AgNaTe in #62 by HSE06 => calculated E_g^dir 1.25 eV
SrFeO3 in P63/mmc by HSE06 => E_g (HSE06) 1.30 eV [experiment: SrFeO3 (Pm-3m): band gap 0.0 eV (film, ellipsometry)]
Ni₂CaGeAs in #129 by r2SCAN+rVV10 => total magnetic moment per atom 0.0 μB/atom
TcCoNa₂O₄ in #10, element: Tc by PBEsol+U+V => average linear-response Hubbard U 4.42 eV, average intersite interaction V with the ligands from linear-response theory 0.92 eV, PBEsol+U+V d-orbital weight at the VBM 24 %
CoCaN in #123 by r2SCAN => E_f -0.7 eV atom⁻¹
CrMg₂O₄ in #227 by r2SCAN+U => max. atomic moment 1.56 Bohr magnetons, μ_0M 0.00 T, magnetic energy difference ΔE = E_other − E_FM (lowest-energy other order) -1 meV per magnetic atom
TaLaSr₂O₆ in #14 by r2SCAN+rVV10 => total magnetic moment per atom 0.0 μB/atom
BiRaNa in #189 by r2SCAN+rVV10 => total magnetic moment per atom 0.0 μB/atom
UCsOCl₄ in #124 by r2SCAN => mass density 3.86 g/cc, formation energy ΔE_cp relative to the most competing phases -23 meV per atom, cohesive energy E_c 4.48 eV atom⁻¹
Al₃CuOs in #156 by r2SCAN => mass density 7.24 g/cc, formation energy ΔE_cp relative to the most competing phases 105 meV per atom, cohesive energy E_c 4.93 eV atom⁻¹, total DOS at the Fermi energy 0.42 per eV per atom
ReFe₂ZnO₆ in #146 by r2SCAN => total magnetic moment per atom 0.0 μB/atom
OsMnCa₂O₆ in #14 by r2SCAN => V/N 11 Å^3/atom
Al₂CdSeS₃ in #166 by PBE => mass density 3.91 g/cc, formation energy ΔE_cp relative to the most competing phases 36 meV per atom, cohesive energy E_c 3.68 eV atom⁻¹
BiCdSe2Cl in Pnma by r2SCAN+D3 => total magnetic moment per atom 0.0 μB/atom
TiKCs₂F₆ in #139 by r2SCAN => V/N 19 Å^3/atom [experiment: TiKCs2F6 (Fm-3m): volume 18.93 Å³/atom (diffraction)]
CuAgTl₂Te₂ in #129 by r2SCAN => total magnetic moment per atom 0.0 μB/atom